thallium niobium selenide Tl3NbSe4 in I-43m, on the lattice of Tl3VSe4
functional: HSE06
computed VBM–CBM gap: 2.70 eV

ordered CdS0.5Se0.5, nanosheet
functional: WC
computed VBM–CBM gap: 0.22 eV

cesium zinc tin sulfide Cs6ZnSnS6 in Cm
functional: PBE0@PBE
computed VBM–CBM gap: 3.81 eV

indium aluminum selenide InAlSe3 in R3c
functional: PBE
remark: doubtful: the gap is so narrow that the bands may be crossed or inverted
computed VBM–CBM gap: 0.02 eV

cubic GeTe in Fm-3m
functional: LDA (VWN)
computed VBM–CBM gap: 0.24 eV
measured: GeTe (distorted rock salt, R3m): band gap 0.6 eV

TiSiO4 in P2
functional: PBEsol
computed VBM–CBM gap: 3.57 eV

Li2TaSbO6 in R-3
functional: HSE06@PBE
computed VBM–CBM gap: 4.77 eV

MgZnO2 in R-3m, +0.75% biaxial strain in the (0001) plane
functional: PBE
computed VBM–CBM gap: 2.39 eV
measured: MgZnO2 (alloy, P63mc): band gap 4.5 eV (film)

niobium tungsten carbide Nb3W3C5 in Cm, +2.4% uniaxial strain along [100]
functional: PBE
computed VBM–CBM gap: 0.00 eV

GeSnSSe in R3m, -1% biaxial strain in the (0001) plane
functional: HSE06
remark: doubtful: the step to a band edge, which was taken from another method's bands, may not hold here
computed VBM–CBM gap: 0.23 eV

AlTaO4 in Pbcn, -1% uniaxial strain along [010]
functional: HSE06@PBE
computed VBM–CBM gap: 5.28 eV

lutetium niobium oxide LuNbO4 in P-4m2
functional: HSE06@PBE
computed VBM–CBM gap: 3.93 eV